Task: estimate the LDA+U result for Sr2ZrTiO6 [Pmm2].
Answer: calculated direct gap Eg,dir 3.109 eV

Task: estimate the SevenNet-0 (machine-learned potential) result for Fe3CoNi2 [P4/mmm].
Answer: Hill shear modulus 51.26 GPa, Young's modulus E in the Hill approximation 137.2 GPa, elastic stiffness constant C11 238.4 GPa, elastic stiffness constant C12 63.98 GPa, elastic stiffness constant C13 119.7 GPa and elastic stiffness constant C33 187.6 GPa

Q: What does PET-OMat-S (machine-learned potential) give for indium metal [P63/mmc]?
A: The V/N is 27.6 Å3/atom.
Measurements on In (I4/mmm) find a volume of 26.14 Å³/atom (diffraction).

Q: What does PET-OMat-S (machine-learned potential) give for CsAgCl2 [Cmcm]?
A: The V/N is 31.5 Å3/atom.
Measurements on CsAgCl2 (Cmcm) find a volume of 29.84 Å³/atom (diffraction).